Crystal; Symmetry; System; Functional; Result; measured
Al₄Ge; R3̄m, No. 166; -; MACE-MPA-0 (machine-learned potential); E_f 0.3 eV per atom; -
Ta₃TiSi₄; Pm3̄m, No. 221; -; DFT-PBE; average DOS within approximately ±0.2 eV of the Fermi level 0.607 states/eV per atom; -
ordered InP₀.₆As₀.₄; I4̄m2, No. 119; -; DFT-PBE; "elastic constant C44 37.25 GPa; Poisson's ratio (Voigt–Reuss–Hill average) 0.278; calculated Vickers hardness (empirical relation) 4.284 GPa; polycrystalline longitudinal sound velocity 4.338 km/s; polycrystalline transverse sound velocity 2.406 km/s; Θ_D (elastic) 263.8 K"; -
LiCd₇; P6̄m2, No. 187; -; DFT-PBEsol; average DOS within approximately ±0.2 eV of the Fermi level 0.284 states/eV per atom; -
wurtzite aluminum arsenide; P6₃mc, No. 186; on the lattice of GaAs; DFT-PBE; "elastic constant C13 27.57 GPa; elastic constant C33 134.6 GPa; elastic constant C44 31.62 GPa; Poisson's ratio (Voigt–Reuss–Hill average) 0.246; polycrystalline longitudinal sound velocity 5.675 km/s; polycrystalline transverse sound velocity 3.292 km/s"; unstrained AlAs (F-43m): Poisson's ratio 0.27, longitudinal speed of sound 5.7 km/s (approximate, derived from GaAs/AlAs superlattice line frequencies with elastic model, along growth axis, Raman folded acoustic phonons)
ZrWC₂; Pmm2, No. 25; -3% uniaxial strain along [001], other dimensions held; WC; computed E_gap 0.0 eV; -
Y₂O₃ (yttria); R3̄c, No. 167; -0.75% biaxial strain in the (0001) plane; HSE06@PBE; computed E_gap 6.2 eV; unstrained Y2O3 (bixbyite, Ia-3): band gap 5.5 eV
Cs₂CuLaCl₆; Fm3̄m, No. 225; at 2 GPa; PBE+D3; V/N 29 Å³/atom; -